Computed values

Al4O5Cl2 (Immm)
functional: HSE06+D3
calculated Eg: 5.9 eV

matlockite PbClF
functional: r²SCANh
calculated Eg: 4.5 eV
experiment: band gap 5.2 eV (single crystal, reflection spectroscopy)

Na6O2Se (Fm-3m)
functional: HSE06
calculated Eg: 1.6 eV

CsCu3Se2 (C2/m)
functional: DD-r²SCANH with spin-orbit coupling
calculated Eg: 1.3 eV